{"compound": "SrAt2", "space_group": "P-3m1", "method": "MVS", "hole eff. mass (directional harmonic avg.) [m₀]": 0.740}
{"compound": "CoAg3Au3In5", "space_group": "P3m1", "method": "PET-OMat-S (machine-learned potential)", "mean atomic volume [Å^3/atom]": 22.4}
{"compound": "ScSiSe3", "space_group": "R-3, #148", "system": "+1.5% biaxial strain in the (0001) plane", "method": "HSE06+D3", "mean atomic volume [Å^3/atom]": 25.4}
{"compound": "TeSe3O8", "space_group": "Pm, #6", "system": "+2% uniaxial strain along [010]", "method": "HSE06+D3(BJ)", "calculated min. direct gap [eV]": 4.833, "median energy of optical excitations [eV]": 8.097}
{"compound": "In6TeSe2S3", "space_group": "P3m1", "system": "-3% uniaxial strain along [11-20], other dimensions held", "method": "HSE06+D3", "calculated VBM–CBM gap [eV]": 0.56}
{"compound": "V4Se7S", "space_group": "P3m1, #156", "system": "spins ferromagnetic", "method": "rSCAN", "mean density of states in a window of roughly ±0.4 eV centred on E_F [states/eV per atom]": 0.472, "spin polarisation of the electronic states near the Fermi level [%]": 67.77, "largest local spin magnetic moment μ_spin [Bohr magnetons]": 1.340}
{"compound": "NiAuPd3Al", "space_group": "P-6m2", "method": "LDA+SOC", "remark": "doubtful", "mean density of states in a window of roughly ±0.2 eV centred on E_F [states/eV per atom]": 0.504}
{"compound": "CoLa2CaO6", "space_group": "R-3, #148", "method": "vdW-DF-cx", "mean density of states in a window of roughly ±0.2 eV centred on E_F [states/eV per atom]": 0.602, "spin polarisation of the electronic states near the Fermi level [%]": -99.92, "largest local spin magnetic moment μ_spin [Bohr magnetons]": 0.756}
{"compound": "AlCuSe2", "space_group": "Cm, #8", "system": "on the lattice of CuAlS2", "method": "hybrid DFT (HSE06)", "calculated VBM–CBM gap [eV]": 0.62, "experiment": "unstrained AlCuSe2 (I-42d): band gap 2.6 eV"}
{"compound": "Bi2LuLi3", "space_group": "P-3m1, #164", "method": "SevenNet-0 (machine-learned potential)", "elastic stiffness coefficient c44 [GPa]": 16.81, "Poisson's ratio from the Hill-averaged bulk and shear moduli": 0.330, "polycrystalline P-wave velocity [km s⁻¹]": 2.935, "S-wave velocity of the polycrystalline material [km s⁻¹]": 1.477, "Debye temperature from elastic constants [K]": 175.0}
{"compound": "PbTi4SiN2", "space_group": "P-6m2, #187", "system": "on the lattice of Ti4SnSiN2", "method": "PET-OMat-S (machine-learned potential)", "bulk modulus K [GPa]": 169}
{"compound": "AlZn2Ni", "space_group": "P6_3/mmc, #194", "method": "DFT (PBEsol)", "mean atomic volume [Å^3/atom]": 13.5}
{"compound": "Sb2Se3S", "space_group": "Cm", "method": "DFT (LDA)", "calculated VBM–CBM gap [eV]": 0.71}
{"compound": "CdInSbS", "space_group": "R3m", "method": "DFT (PBEsol)", "mean atomic volume [Å^3/atom]": 29.8}
{"compound": "36H-SiC", "space_group": "P3m1, #156", "system": "+4.5% uniaxial strain along [0001]", "method": "hybrid DFT (HSE06)", "mean atomic volume [Å^3/atom]": 10.7, "experiment": "unstrained SiC (P3m1): volume 10.33 Å³/atom (diffraction)"}
{"compound": "AgV3", "space_group": "Pm-3m, #221", "method": "DFT (r2SCAN)", "enthalpy of formation [eV atom⁻¹]": 0.38}
{"compound": "Mn3Fe3PtCo", "space_group": "P4mm", "system": "+0.75% biaxial strain in the (001) plane", "method": "DFT (PBEsol)", "remark": "doubtful", "cell length a [Å]": 3.560, "c lattice constant [Å]": 7.043, "density ρ [g/cc]": 10.91, "avg. NN distance r_NN [Å]": 2.442, "shortest center-to-vertex distance in the Fe coordination polyhedron [Å]": 2.440, "maximum distance from Fe to its first-shell neighbors [Å]": 2.590}
{"compound": "Pd2ZrMg", "space_group": "P6_3/mmc, #194", "method": "EAM (force field)", "remark": "doubtful: it relaxed to a cell whose proportions differ from the given one's by over 8%", "mean atomic volume [Å^3/atom]": 19.1}
{"compound": "Cu3Ag", "space_group": "C2/m, #12", "method": "WC", "mean density of states in a window of roughly ±0.2 eV centred on E_F [states/eV per atom]": 0.298, "mean Fermi speed [10⁵ m/s]": 10.05}
{"compound": "Zn3Cd5S7Te", "space_group": "Cm, #8", "method": "Stillinger-Weber (force field)", "remark": "without LO-TO splitting", "top zone-centre optical mode [cm⁻¹]": 431}
{"compound": "MnNi2As", "space_group": "P4/mmm", "system": "-0.8% biaxial strain in the (001) plane", "method": "DFT (PBEsol)", "mean atomic volume [Å^3/atom]": 11.5}
{"compound": "V4Co3O6F6", "space_group": "C2, #5", "method": "DFT (r2SCAN)", "largest local spin magnetic moment μ_spin [Bohr magnetons]": 2.710}
{"compound": "Co2Mg2Ge", "space_group": "P4/mbm, #127", "method": "DFT (PBEsol)", "enthalpy of formation [eV atom⁻¹]": -0.16}
{"compound": "rocksalt InAs", "system": "at 1 GPa", "method": "DFT (LDA)", "elastic stiffness coefficient c44 [GPa]": 19.93, "Poisson's ratio from the Hill-averaged bulk and shear moduli": 0.323, "polycrystalline P-wave velocity [km s⁻¹]": 4.186, "S-wave velocity of the polycrystalline material [km s⁻¹]": 2.141, "Debye temperature from elastic constants [K]": 256.5, "experiment": "InAs (F-43m) at ambient pressure: Poisson's ratio 0.3, longitudinal speed of sound 4.28 km/s, transverse speed of sound 2.35 km/s; InAs (cubic, F-43m) at ambient pressure: Debye temperature 248 K (300 K)"}